| Crystal | Space group | System | Theory | Remark | Result | experiment |
|---|---|---|---|---|---|---|
| VAu₅ | P2/m | - | vdW-DF2 | doubtful: it includes the strain energy of another functional's geometry | E_f 0.16 eV/atom | - |
| Ba2ZrTiN4 | I-4 | - | HLE17 | - | CBM effective mass 1.45 m₀ | - |
| ScSi₂ | Cmcm | - | r2SCAN | - | theoretical electronic band gap 0.00 eV | - |
| Ta₂CuRuNi₂Ga₂ | C222 | - | r2SCAN | - | E_f -0.28 eV/atom | - |
| cubic Rb₂GeF₆ | Fm-3m | - | r2SCAN | - | average volume per atom 17.0 Å³/atom | Rb2GeF6 (P63mc): volume = 16.35 Å³/atom (diffraction) |
| VGaRu₂ | P4/mmm | - | r2SCAN | - | theoretical electronic band gap 0.00 eV | - |
| Ga2O3 | R3m | -1.5% biaxial strain in the (0001) plane | MACE-MPA-0 (machine-learned potential) | - | ΔE vs. the undeformed cell 6.715 meV per atom; mean biaxial stress (tension positive) -6.955 GPa | - |
| Sn3Si7 | I-4m2 | - | SevenNet-0 (machine-learned potential) | - | lowest Γ-point phonon frequency excluding acoustic modes (imaginary reported as negative) 36.53 1/cm | - |